First-principles data

Ga6P5As in Pmm2, +1.6% biaxial strain in the (100) plane by MACE-MPA-0 (machine-learned potential) -> V/N 21.8 Å^3/atom
Mg2CuZnO4 in Amm2 by MACE-MPA-0 (machine-learned potential) -> V/N 12.7 Å^3/atom
PbSrTi2O6 in I-42m by DFT-PBE -> V/N 12.3 Å^3/atom
Si in I-43m, at 2 GPa by DFT-PBE -> V/N 21.9 Å^3/atom; vs expt.: Si (Fd-3m) at ambient pressure: volume = 20.02 Å³/atom (298 K, diffraction)
zinc-blende InBi by PET-OMat-S (machine-learned potential) -> V/N 40.4 Å^3/atom; vs expt.: InBi (P4/nmm): volume = 29.88 Å³/atom (diffraction)
γ-La by PET-OMAD-S (machine-learned potential) -> V/N 33.5 Å^3/atom; vs expt.: La (Fm-3m): volume = 37.13 Å³/atom (diffraction)
HfNbTi2O8 in Pmmm by rev-vdW-DF2 -> V/N 11.4 Å^3/atom
B2NP in P3m1 by DFT-PBEsol -> V/N 8.7 Å^3/atom
Ta6SnGe in Pm-3 by DFT-PBE -> V/N 18.1 Å^3/atom
MnNbAs2 in P-3m1 by MACE-MPA-0 (machine-learned potential) -> V/N 16.9 Å^3/atom
NbW2 in I4/mmm, +1.6% biaxial strain in the (001) plane by PET-MAD-S 1.6 (machine-learned potential) -> V/N 16.9 Å^3/atom
Pb2Sn2SeSTe2 in Pm, +0.5% biaxial strain in the (001) plane by PET-OMAD-S (machine-learned potential) -> V/N 29.2 Å^3/atom